DFT results

We ran r2SCAN on CsMgAgS2 (#67) (biaxially strained by -1.5% in the (010) plane) and found that its volume is 27 Å^3/atom. When HfTaAl2 (#65) is calculated with PBEsol (remark: without LO-TO splitting), the ω_max(Γ) is 322 cm⁻¹. When Cs2SnP2 (Ibam) is calculated with MACE-MPA-0+D3(BJ) (machine-learned potential), the E_form is -0.4 eV/atom. When SiGe9 (#119) (uniaxial [110] strain of -0.8%) is calculated with PET-OMAD-S (machine-learned potential), the strain energy is 0.333 meV atom⁻¹ and the uniaxial stress (+ tensile, − compressive) is -0.605 GPa. We ran PBEsol on RbSnSb (#160) and found that its K0 is 23 GPa. When MnFe2Si (#225) is calculated with r2SCAN, the a is 5.548 angstrom, the ρ is 7.574 g/cm3, the average nearest-neighbor distance is 2.402 angstrom, the minimum distance from Mn to its nearest neighbors is 2.402 angstrom and the d_max from Mn to its first coordination shell is 2.402 angstrom. When MnFe2Si (Fm-3m) is measured, a = 5.669 Å (X-ray diffraction). We ran PBEsol+DMFT on rock-salt TiN (Fm-3m) (-1% biaxial strain in the (111) plane) and found that its long-time d-shell moment in the paramagnet (maximum over sites) is 0.081 Bohr magnetons, its largest unscreened (instantaneous) d-shell local moment is 1.426 Bohr magnetons and its quasiparticle mass renormalisation is 1.177. When NiZnSn2O6 (R3) is calculated with HSE06, the computed VBM–CBM gap is 3.2 eV.